With r2SCAN+U, we obtain for the barium copper vanadium oxide BaCuV2O7 [Pnma] (remark: the magnetic order is undecided) a largest atomic magnetic moment of 0.73 Bohr magnetons, a magnetisation μ_0M of 0.07 T and an E(lowest non-FM order) − E(FM) of 0.0 meV per magnetic atom. Calculations on the Zr-Cu-In compound Zr5CuIn3 [P-62m] with DFT-r2SCAN yield a largest atomic magnetic moment of 0.26 Bohr magnetons, a magnetisation μ_0M of 0.00 T, a Fermi-level spin polarization magnitude of 0.00 % and an E(lowest non-FM order) − E(FM) of -13 meV per magnetic atom. Calculations on the Co-In-Sn compound Co3InSn2 [P6/mmm] with DFT-PBEsol (remark: the magnetic order is undecided) yield a largest atomic magnetic moment of 0.30 Bohr magnetons, a magnetisation μ_0M of 0.10 T, a Fermi-level spin polarization magnitude of 64 % and an E(lowest non-FM order) − E(FM) of 0.0 meV per magnetic atom. With DFT-PBEsol, we obtain for manganese aluminium boride MAB phase a largest atomic magnetic moment of 0.62 Bohr magnetons, a magnetisation μ_0M of 0.00 T, a Fermi-level spin polarization magnitude of 0.00 % and an E(lowest non-FM order) − E(FM) of -18 meV per magnetic atom. In the lab, it shows an ordered moment of 0.71 μB (for Mn, at 1.6 K, by neutron diffraction). Calculations on Cu2Ge3O8 [C2/m] with r2SCAN+U yield a largest atomic magnetic moment of 0.73 Bohr magnetons, a magnetisation μ_0M of 0.00 T and an E(lowest non-FM order) − E(FM) of -3 meV per magnetic atom. With DFT-r2SCAN, we obtain for the Fe-Co-Ni compound FeCo4Ni4 [I4/mmm] a largest atomic magnetic moment of 2.97 Bohr magnetons, a magnetisation μ_0M of 1.54 T, a Fermi-level spin polarization magnitude of 73 % and an E(lowest non-FM order) − E(FM) of 123 meV per magnetic atom. Calculations on the zirconium antimonide ZrSb [Cmcm] with DFT-r2SCAN (remark: the magnetic order is undecided) yield a largest atomic magnetic moment of 0.08 Bohr magnetons, a magnetisation μ_0M of 0.03 T, a Fermi-level spin polarization magnitude of 29 % and an E(lowest non-FM order) − E(FM) of 0.0 meV per magnetic atom. Calculations on Fe2CoB2 [P4/mbm] with DFT-r2SCAN yield a largest atomic magnetic moment of 2.36 Bohr magnetons, a magnetisation μ_0M of 1.68 T, a Fermi-level spin polarization magnitude of 45 % and an E(lowest non-FM order) − E(FM) of 116 meV per magnetic atom. With DFT-r2SCAN, we obtain for Ca1 O6 Sb1 Sr2 [P2_1/c] a largest atomic magnetic moment of 0.20 Bohr magnetons, a magnetisation μ_0M of 0.08 T, a Fermi-level spin polarization magnitude of 100 % and an E(lowest non-FM order) − E(FM) of 19 meV per magnetic atom. With DFT-r2SCAN, we obtain for the Fe-Co-Al compound Fe2CoAl [Immm] a largest atomic magnetic moment of 2.70 Bohr magnetons, a magnetisation μ_0M of 1.58 T, a Fermi-level spin polarization magnitude of 40 % and an E(lowest non-FM order) − E(FM) of 97 meV per magnetic atom. With DFT-r2SCAN, we obtain for the bismuth ruthenium oxide BiRuO4 [P2_1/c] a largest atomic magnetic moment of 1.26 Bohr magnetons, a magnetisation μ_0M of 0.00 T and an E(lowest non-FM order) − E(FM) of -162 meV per magnetic atom. Calculations on TaV3O6 [R3] with r2SCAN+U yield a largest atomic magnetic moment of 2.07 Bohr magnetons, a magnetisation μ_0M of 0.22 T and an E(lowest non-FM order) − E(FM) of -107 meV per magnetic atom. Calculations on Na3TlFe2O6 [C2/m] with r2SCAN+U yield a largest atomic magnetic moment of 4.04 Bohr magnetons, a magnetisation μ_0M of 0.00 T and an E(lowest non-FM order) − E(FM) of -1 meV per magnetic atom. With DFT-r2SCAN, we obtain for NaGd2Te3 [Immm] a largest atomic magnetic moment of 7.13 Bohr magnetons, a magnetisation μ_0M of 0.00 T, a Fermi-level spin polarization magnitude of 0.00 % and an E(lowest non-FM order) − E(FM) of -14 meV per magnetic atom. With r2SCAN+rVV10, we obtain for Ba3Zn2Ga4 [P-6m2] a largest atomic magnetic moment of 0.06 Bohr magnetons, a magnetisation μ_0M of 0.01 T, a Fermi-level spin polarization magnitude of 16 % and an E(lowest non-FM order) − E(FM) of 5 meV per magnetic atom. With DFT-r2SCAN, we obtain for KNaGdNbO5 [P4/nmm] (remark: the magnetic order is undecided) a largest atomic magnetic moment of 6.90 Bohr magnetons, a magnetisation μ_0M of 0.62 T and an E(lowest non-FM order) − E(FM) of 0.0 meV per magnetic atom. With DFT-r2SCAN, we obtain for the Ti-Co compound Ti4Co3 [R-3] a largest atomic magnetic moment of 1.34 Bohr magnetons, a magnetisation μ_0M of 0.44 T, a Fermi-level spin polarization magnitude of 44 % and an E(lowest non-FM order) − E(FM) of 43 meV per magnetic atom. Calculations on Fe1 La1 O6 Sn1 Sr1 [P2_1] with r2SCAN+U yield a largest atomic magnetic moment of 3.98 Bohr magnetons, a magnetisation μ_0M of 0.00 T and an E(lowest non-FM order) − E(FM) of -25 meV per magnetic atom. Calculations on the iron boride Fe5B6 [Cmmm] with DFT-r2SCAN yield a largest atomic magnetic moment of 1.90 Bohr magnetons, a magnetisation μ_0M of 1.22 T, a Fermi-level spin polarization magnitude of 44 % and an E(lowest non-FM order) − E(FM) of 7 meV per magnetic atom. With r2SCAN+U, we obtain for quadruple perovskite SrCu3Sn4O12 a largest atomic magnetic moment of 0.70 Bohr magnetons, a magnetisation μ_0M of 0.15 T and an E(lowest non-FM order) − E(FM) of 1 meV per magnetic atom. With DFT-r2SCAN, we obtain for the Ti-Zn-Al compound Ti2ZnAl [P4/mmm] (remark: the magnetic order is undecided) a largest atomic magnetic moment of 0.79 Bohr magnetons, a magnetisation μ_0M of 0.36 T, a Fermi-level spin polarization magnitude of 30 % and an E(lowest non-FM order) − E(FM) of 4 meV per magnetic atom. Calculations on the La-Mn-Co compound La2Mn2Co15 [R-3m] with DFT-r2SCAN yield a largest atomic magnetic moment of 3.52 Bohr magnetons, a magnetisation μ_0M of 1.44 T, a Fermi-level spin polarization magnitude of 44 % and an E(lowest non-FM order) − E(FM) of 91 meV per magnetic atom. Calculations on the sodium niobium oxide NaNb2O4 [Imm2] with DFT-r2SCAN (remark: the magnetic order is undecided) yield a largest atomic magnetic moment of 0.06 Bohr magnetons, a magnetisation μ_0M of 0.04 T and a Fermi-level spin polarization magnitude of 71 %. Calculations on Li6UPd12 [R-3] with DFT-r2SCAN (remark: the magnetic order is undecided) yield a largest atomic magnetic moment of 1.15 Bohr magnetons, a magnetisation μ_0M of 0.00 T, a Fermi-level spin polarization magnitude of 0.00 % and an E(lowest non-FM order) − E(FM) of -3 meV per magnetic atom. Calculations on Br1 S1 Ta1 [F-43m] with DFT-r2SCAN (remark: the magnetic order is undecided) yield a largest atomic magnetic moment of 0.32 Bohr magnetons, a magnetisation μ_0M of 0.09 T and an E(lowest non-FM order) − E(FM) of 0.0 meV per magnetic atom. Calculations on Heusler Ru2CrGe with DFT-r2SCAN yield a largest atomic magnetic moment of 2.33 Bohr magnetons, a magnetisation μ_0M of 0.00 T and an E(lowest non-FM order) − E(FM) of -62 meV per magnetic atom. When it is measured, the ordered moment is 1.45 μB (powder, for Cr, 5 K, neutron diffraction). Calculations on the Fe-Ir compound FeIr7 [Fm-3m] with DFT-r2SCAN yield a largest atomic magnetic moment of 3.43 Bohr magnetons, a magnetisation μ_0M of 0.00 T, a Fermi-level spin polarization magnitude of 0.00 % and an E(lowest non-FM order) − E(FM) of -46 meV per magnetic atom. Calculations on Ge1 Pr5 Si2 [I4/mcm] with DFT-r2SCAN (remark: 4f moments left out) yield a largest atomic magnetic moment of 0.37 Bohr magnetons, a magnetisation μ_0M of 0.05 T, a Fermi-level spin polarization magnitude of 42 % and an E(lowest non-FM order) − E(FM) of 28 meV per magnetic atom. Calculations on the chromium titanium vanadium telluride CrTiVTe4 [Cm] with DFT-r2SCAN yield a largest atomic magnetic moment of 3.55 Bohr magnetons, a magnetisation μ_0M of 0.47 T, a Fermi-level spin polarization magnitude of 100 % and an E(lowest non-FM order) − E(FM) of 22 meV per magnetic atom. Calculations on Fe3Ni4H [I4/mmm] with DFT-r2SCAN yield a largest atomic magnetic moment of 2.98 Bohr magnetons, a magnetisation μ_0M of 1.62 T, a Fermi-level spin polarization magnitude of 45 % and an E(lowest non-FM order) − E(FM) of 23 meV per magnetic atom. Calculations on L10 FeNi with DFT-r2SCAN yield a largest atomic magnetic moment of 2.95 Bohr magnetons, a magnetisation μ_0M of 1.85 T, a Fermi-level spin polarization magnitude of 55 % and an E(lowest non-FM order) − E(FM) of 137 meV per magnetic atom. Experiment gives Fe0.5Ni0.5 (alloy, Fm-3m) an ordered moment of 2.6 μB (for Fe, neutron diffraction and magnetometry). Experiment gives FeNi (Fm-3m) a saturation magnetisation of 1.6 T (nominal composition, typical value). Calculations on thallium manganese trichloride (TlMnCl3) [Pnma] with DFT-r2SCAN yield a largest atomic magnetic moment of 4.39 Bohr magnetons, a magnetisation μ_0M of 0.00 T and an E(lowest non-FM order) − E(FM) of -64 meV per magnetic atom. In the lab, TlMnCl3 (phase not stated) shows an ordered moment of 4.7 μB (for Mn, 4.2 K, neutron diffraction).